crystal & symmetry & case & theory & remark & result & expt. \\
\hline
dilithium cyanamide & #139 & +2% uniaxial deformation along [001] & r2SCAN & - & hole mass (harmonic mean over directions) 1.135 m_e; energy relative to the unstrained cell 1.831 meV/atom; uniaxial stress, positive in tension 2.109 GPa & - \\
zinc germanium dinitride & #166 & (0001)-plane biaxial strain: +2.4% & RPBE & - & hole mass (harmonic mean over directions) 0.669 m_e; energy relative to the unstrained cell 15.58 meV/atom; mean in-plane stress, positive in tension 9.922 GPa & - \\
ordered Ga0.5Al0.5P & #115 & (001)-plane biaxial strain: +2% & WC & - & hole mass (harmonic mean over directions) 0.297 m_e; energy relative to the unstrained cell 6.459 meV/atom; mean in-plane stress, positive in tension 2.454 GPa & - \\
ordered AlAs0.75P0.25 & #215 & - & PBEsol & - & hole mass (harmonic mean over directions) 0.257 m_e; shear modulus (Hill average) 40.92 GPa; Young's modulus (Hill average) 104.0 GPa; highest zone-centre vibration of the computed cell 395.0 cm⁻¹; energy of mixing from AlP and AlAs in the F-43m structure 5.043 meV/atom; Poisson's ratio (Hill average) 0.271 & - \\
CdBaF4 & #123 & - & GLLB-SC & doubtful & hole mass (harmonic mean over directions) 2.042 m_e & - \\
3C-carborundum & - & +2% uniaxial deformation along [110] & WC & - & hole mass (harmonic mean over directions) 0.492 m_e & unstrained SiC (3C, F-43m): hole mass = 0.45 m_e \\
GaScYN3 & #156 & - & rVV10 & - & hole mass (harmonic mean over directions) 0.640 m_e & - \\
clausthalite (lead monoselenide) & - & under uniaxial strain of +4.5% in the [001] direction, other dimensions fixed & WC & - & hole mass (harmonic mean over directions) 0.128 m_e; energy relative to the unstrained cell 21.42 meV/atom; uniaxial stress, positive in tension 4.750 GPa & unstrained PbSe (Fm-3m): hole mass = 0.34 m_e (300 K) \\
rocksalt sodium bromide & - & (110)-plane biaxial strain: -1% & WC & - & hole mass (harmonic mean over directions) 1.040 m_e & - \\
alpha-calcium difluoride & - & (111)-plane biaxial strain: +2% & PBE+D3 & - & hole mass (harmonic mean over directions) 2.069 m_e; energy relative to the unstrained cell 4.019 meV/atom; mean in-plane stress, positive in tension 2.228 GPa & - \\
rocksalt sodium fluoride & - & - & revPBE & doubtful & hole mass (harmonic mean over directions) 2.775 m_e & - \\
ZnO & F-43m & +1% biaxial strain in the (001) plane & PBE & - & hole mass (harmonic mean over directions) 0.367 m_e & unstrained ZnO (wurtzite, P63mc): hole mass = 0.59 m_e (single value) \\
rock-salt CaS & Fm-3m & - & PW91 & - & hole mass (harmonic mean over directions) 0.491 m_e & - \\
calcite CaCO3 & R-3c & -1.5% uniaxial strain along [0001] & r2SCAN & - & hole mass (harmonic mean over directions) 2.641 m_e & - \\
wurtzite zinc monoselenide & - & - & PBE & - & hole mass (harmonic mean over directions) 0.256 m_e & ZnSe (zincblende, F-43m): hole mass = 0.6 m_e \\
zincblende boron monophosphide & - & at 6 GPa & GLLB-SC & - & hole mass (harmonic mean over directions) 0.285 m_e & - \\
lithium indate & #141 & (001)-plane biaxial strain: +1% & PBE & - & hole mass (harmonic mean over directions) 1.198 m_e & - \\
sinoite (disilicon dinitride oxide) & - & at 12 GPa & r2SCAN & - & hole mass (harmonic mean over directions) 1.400 m_e & - \\
ordered In0.5Al0.5P0.5As0.5 & #25 & (001)-plane biaxial strain: -1.5% & PBEsol+D3(BJ) & - & hole mass (harmonic mean over directions) 0.177 m_e & - \\
strontiofluorite (strontium difluoride) & - & (110)-plane biaxial strain: -0.75% & r2SCAN & doubtful & hole mass (harmonic mean over directions) 2.203 m_e & - \\
ordered In0.5Al0.5N & #160 & (0001)-plane biaxial strain: +3% & r2SCAN+rVV10 & - & hole mass (harmonic mean over directions) 0.380 m_e & - \\
w-aluminium nitride & - & at 1.5 GPa & PBE+D3(BJ) & - & hole mass (harmonic mean over directions) 0.670 m_e & - \\
antifluorite dilithium telluride & - & under uniaxial strain of +2.4% in the [111] direction, other dimensions fixed & PBEsol & - & hole mass (harmonic mean over directions) 0.458 m_e; energy relative to the unstrained cell 2.182 meV/atom; uniaxial stress, positive in tension 1.272 GPa & - \\
ZnBeS2 & #115 & - & PBEsol & - & hole mass (harmonic mean over directions) 0.432 m_e; shear modulus (Hill average) 46.59 GPa; Young's modulus (Hill average) 118.8 GPa; elastic constant C11 157.6 GPa; elastic constant C12 36.23 GPa & - \\
InKTe2 & #140 & - & PBEsol & - & hole mass (harmonic mean over directions) 0.573 m_e; shear modulus (Hill average) 11.73 GPa; Young's modulus (Hill average) 29.25 GPa; elastic constant C11 31.95 GPa; elastic constant C12 12.45 GPa & - \\
B1 strontium monoselenide & - & under uniaxial strain of -2.4% in the [110] direction, other dimensions fixed & revPBE & - & hole mass (harmonic mean over directions) 0.447 m_e; energy relative to the unstrained cell 4.429 meV/atom; uniaxial stress, positive in tension -1.798 GPa & - \\
lanthanum oxyselenide & #164 & +0.75% uniaxial deformation along [0001] & LDA & - & hole mass (harmonic mean over directions) 0.836 m_e & - \\
zinc-blende CdTe & F-43m & - & PBE & - & hole mass (harmonic mean over directions) 0.136 m_e & hole mass = 0.63 m_e \\
calcium carbodiimide & #166 & - & PBE & - & hole mass (harmonic mean over directions) 0.863 m_e & - \\
wurtzite cadmium monosulfide & - & at 4.5 GPa & PBEsol & - & hole mass (harmonic mean over directions) 0.330 m_e; shear modulus (Hill average) 13.12 GPa; Young's modulus (Hill average) 37.34 GPa; elastic constant C11 99.03 GPa; elastic constant C12 75.41 GPa & CdS (P63mc) at ambient pressure: shear modulus = 15 GPa, C12 = 54 GPa; CdS (hexagonal, P63mc) at ambient pressure: Young's modulus = 42 GPa (293 K, polycrystal average from single-crystal data), C11 = 87 GPa (single crystal, 298 K); CdS (wurtzite, P63mc) at ambient pressure: hole mass = 0.8 m_e \\
KTaO3 & Pm-3m & - & LDA & doubtful & hole mass (harmonic mean over directions) 1.400 m_e & - \\
B2AsSb & #160 & - & PBE & - & hole mass (harmonic mean over directions) 0.229 m_e & - \\